Simulation summary

Q: What does WC give for the cadmium lead tin telluride CdPb3Sn2Te6 (Pm) (at 3 GPa)?
A: The computed Eg is 0.00 eV.

Task: estimate the r2SCAN result for intermetallic La2AgSn3 (Cm).
Answer: computed Eg 0.00 eV

Q: What does r2SCAN give for the mercury nitride HgN2 (C2/m)?
A: The computed Eg is 1.12 eV.

Task: estimate the HSE06 result for Sr4TeSe3 (P4/mmm).
Answer: computed Eg 2.75 eV

Task: estimate the HSE06 result for the niobium cobalt silicide NbCoSi (F-43m) (+4.5% uniaxial strain along [111], other dimensions held).
Answer: computed Eg 1.53 eV

Task: estimate the PBEsol result for AuRb5O2Te (P4/mmm) (on the lattice of Rb5AgO2Te).
Answer: computed Eg 1.29 eV

Task: estimate the r²SCANh result for the silver zinc bromide Ag2ZnBr4 (I-4).
Answer: computed Eg 3.15 eV

Task: estimate the LDA result for InSiTe3 (P-31m) (+2.4% biaxial strain in the (0001) plane, other dimensions held).
Answer: computed Eg 0.18 eV

Q: What does HSE06 give for Sn4SSe3 (R-3m) (-1.2% uniaxial strain along [1-100])?
A: The computed Eg is 0.00 eV.
Measurements on unstrained Sn4SSe3 (alloy, Pnma) find a band gap of 0.94 eV (300 K).

Task: estimate the LAK result for the molybdenum ruthenium rhodium silicide Mo2RuRh3Si2 (I4mm) (-2.4% uniaxial strain along [110]).
Answer: computed Eg 0.00 eV

Q: What does PBEsol give for In2AlP3 (C2221)?
A: The computed Eg is 1.35 eV.

Task: estimate the evGW0@r²SCAN result for silver aluminum selenide (P3m1) (-1.5% uniaxial strain along [1-100]).
Answer: computed Eg 2.02 eV
In experiments on unstrained AgAlSe2 (I-42d), the band gap is 2.55 eV.